Computed values

| compound | space group | case | functional | result | lab value |
|---|---|---|---|---|---|
| tantalum molybdenum technetium telluride (TaMoTcTe₆) | P1 | - | r²SCAN+rVV10 | volume 26.1 A^3/atom | - |
| Br₆NaSb | R3̄ | - | G0W0@r²SCAN | computed fundamental band gap from G₀W₀ 2.79 eV | - |
| nevskite (BiSe) | - | - | GGA-PBE | volume 32.1 A^3/atom | BiSe (Fm-3m): volume = 26.87 Å³/atom (diffraction) |
| rubidium nickel chromium chloride (Rb₂NiCrCl₆) | I4/mmm | transition: Néel | r²SCAN+U+rVV10 fit to orders, mean field | mean-field Néel temperature T_N from energy mapping 294 K | - |
| AlHSiSr | P3m1 | - | HSE | ΔHf -0.49 eV atom⁻¹ | - |
| ScRh3B | Pmm2 | - | GGA-PBEsol | magnetization M 0.00 μ_B/atom | - |
| Co3F10 | P-1 | - | HSE | bandgap calculated with the HSE06 hybrid functional 3.10 eV | - |
| Ba₂IO₆Rb | Fm3̄m | - | AFQMC on the volume (with the RPA's size correction and r²SCAN's curve) | V_AFQMC 16.73 A^3/atom; AFQMC bulk modulus 87 GPa | - |
| BeF₄O₄P₂ | I4̄2d | - | r²SCAN+rVV10 | magnetization M 0.00 μ_B/atom | - |
| BBe₂PS₆ | C2 | - | HSEsol | ΔHf -0.61 eV atom⁻¹ | - |
| ordered Ba₀.₂₅Sr₀.₂₅Ca₀.₅Te | P4/nmm | - | r²SCAN | calculated density 4.58 g/cm³; E_coh per atom 4.10 eV atom⁻¹ | - |
| molybdenum nickel arsenide (MoNiAs₂) | P2₁/m | - | GGA-PBE | volume 15.5 A^3/atom | - |
| LiSb3O8 | P2 | - | HSE | volume 11.1 A^3/atom | LiSb3O8 (P21/c): volume = 11.20 Å³/atom (diffraction) |
| tungsten chloride (WCl₃) | R3̄ | - | r²SCAN+U+rVV10 | calculated density 5.03 g/cm³; energy relative to competing phases -142 meV atom⁻¹ | - |
| YFe₄Co intermetallic | P6̄m2 | - | r²SCAN | ΔHf -0.06 eV atom⁻¹ | - |
| CdRh2SnSe4 | P2/m | no spin | r²SCAN | volume 20.5 A^3/atom | - |
| Al₂Li₃O₁₂P₃ | C2 | - | HSE | computed VBM–CBM gap 7.18 eV | - |
| I₂TeY₂ | R3̄m | - | r²SCAN+rVV10 | magnetization M 0.00 μ_B/atom | - |
| molybdenum silicide (MoSi₂) | P6₂22 | - | GGA-PBE | ΔHf -0.47 eV atom⁻¹ | MoSi2 (I4/mmm): formation enthalpy = -0.455 eV/atom (298 K, Knudsen effusion) |
| iron vanadium oxide (FeVO₄) | Cc | - | HSE | volume 10.6 A^3/atom | FeVO4 (Cmcm): volume = 11.86 Å³/atom (diffraction) |
| scandium titanium iridium boride (Sc₂TiIr₅B₂) | P4/mbm | - | GGA-PBEsol | calculated density 13.88 g/cm³; total DOS at the Fermi energy 0.24 per eV per atom | - |
| manganese uranium oxide (Mn₂UO₆) | P3̄1m | - | r²SCAN+U | magnetization M 0.89 μ_B/atom | - |
| magnesium palladium phosphide (Mg₃PdP₂) | I4̄2d | - | r²SCAN | volume 18.1 A^3/atom | - |
| MgNa₂S₄Si | I4̄ | - | r²SCAN+rVV10 | calculated density 2.09 g/cm³; E_coh per atom 3.94 eV atom⁻¹ | - |
| Cs₂HgPb intermetallic | Cmcm | - | HSE | computed VBM–CBM gap 0.63 eV | - |
| Rb2TlScF6 | F-43m | - | r²SCAN0 | computed direct band gap 8.11 eV; calculated density 4.53 g/cm³; energy relative to competing phases 53 meV atom⁻¹ | - |
| lithium strontium gold antimonide (Li₂SrAuSb) | I4mm | - | r²SCAN | magnetization M 0.00 μ_B/atom | - |
| potassium ruthenium niobium oxide (K₂RuNbO₆) | P4/mmm | transition: Néel | r²SCAN linear response | paramagnetic Curie temperature θp from linear-response theory -710 K; magnon bandwidth from linear-response theory 170 meV; linear-response magnon speed 74.3 km s⁻¹ | - |
| lithium barium fluoride (Li₂BaF₄) | P4/nbm | - | r²SCAN | ΔHf -3.50 eV atom⁻¹ | - |
| α-MnTe | - | - | r²SCAN | ΔHf -0.56 eV atom⁻¹ | formation enthalpy = -26.6 kcal/mol (298 K, calorimetry) |
| KFeCl4 | P21/m | - | r²SCAN+U+rVV10 | ΔHf -1.47 eV atom⁻¹ | - |
| silver molybdenum fluoride (AgMoF₆) | P4₂/mcm | - | r²SCAN+U | calculated density 4.60 g/cm³ | - |